Within PBE+D3(BJ), ReMoS2Te2 (space group P3m1) is found to have an incompressibility of 58 GPa.

TaNbBi2 (space group Imm2) was studied in GGA-PBEsol, where its incompressibility equals 125 GPa.

ordered In0.5Ga0.25Al0.25Sb (space group R3m, No. 160) was studied in LDA, where its incompressibility equals 50 GPa.

B1 HfN was studied in r²SCAN, where its incompressibility equals 292 GPa. Measurements on it find a bulk modulus of 306 GPa (rock salt, from single-crystal elastic constants).

Zr (space group Fm-3m, No. 225) was studied in revPBE, where its incompressibility equals 87 GPa. Experiment gives Zr (P63/mmc) a bulk modulus of 89.8 GPa.

Within GGA-PBEsol, CdS2 (space group Pa-3, No. 205) (fixed ZnS2 cell) is found to have an incompressibility of 169 GPa.

Within SevenNet-0 (machine-learned potential), In2AlGaS6 (space group P-6m2) is found to have an incompressibility of 72 GPa.

NbTa2C3 (space group P-3m1, No. 164) was studied in MACE-MPA-0 (machine-learned potential), where its incompressibility equals 367 GPa.

ThSbSe (space group P4/nmm, No. 129) was studied in SevenNet-0 (machine-learned potential), where its incompressibility equals 72 GPa.

Within GGA-PBEsol, AlGa2P3 (space group P3m1, No. 156) is found to have an incompressibility of 85 GPa.

Within rigid-ion Morse (force field), Li8TiGeO8 (space group Amm2) is found to have an incompressibility of 107 GPa.

ZnCr2O4 (space group I41/amd, No. 141) was studied in rigid-ion Morse (force field) (remark: doubtful), where its incompressibility equals 197 GPa. In the lab, ZnCr2O4 (spinel, Fd-3m) shows a bulk modulus of 183.1 GPa.

InGaAl2Sb4 (space group Pmm2) was studied in MACE-MPA-0+D3(BJ) (machine-learned potential), where its incompressibility equals 54 GPa.

ordered PbGe0.5Si0.5O4 (space group C2/m, No. 12) was studied in PET-MAD-S 1.6 (machine-learned potential), where its incompressibility equals 197 GPa.

Within PET-OMAD-S (machine-learned potential), Ir2GaPb (space group P-6m2) is found to have an incompressibility of 151 GPa.

cubic antiperovskite Sr3SnO was studied in SevenNet-l3i5 (machine-learned potential), where its incompressibility equals 36 GPa.

cubic PdSe2 was studied in rVV10, where its incompressibility equals 82 GPa.

Within PET-OMAD-S (machine-learned potential), Na4MgCu (space group I422, No. 97) is found to have an incompressibility of 15 GPa.

CSi3O8 (space group C2/m) was studied in SevenNet-l3i5 (machine-learned potential) (remark: doubtful: it relaxed to a cell whose proportions differ from the given one's by over 8%), where its incompressibility equals 144 GPa.

Within PET-OMAD-S (machine-learned potential), In3Ga2AlP6 (space group Cm, No. 8) is found to have an incompressibility of 72 GPa.

Within MACE-MPA-0 (machine-learned potential), ordered RbIn0.5Ga0.5Se2 (space group I-42m, No. 121) is found to have an incompressibility of 18 GPa.

Within MACE-MPA-0 (machine-learned potential), NbMo (space group Cmmm, No. 65) is found to have an incompressibility of 250 GPa.

CuCd2GaSe4 (space group Cm, No. 8) was studied in MACE-MPA-0 (machine-learned potential), where its incompressibility equals 44 GPa.

Pt4CuAl10 (space group I4/mmm, No. 139) was studied in SevenNet-l3i5 (machine-learned potential), where its incompressibility equals 115 GPa.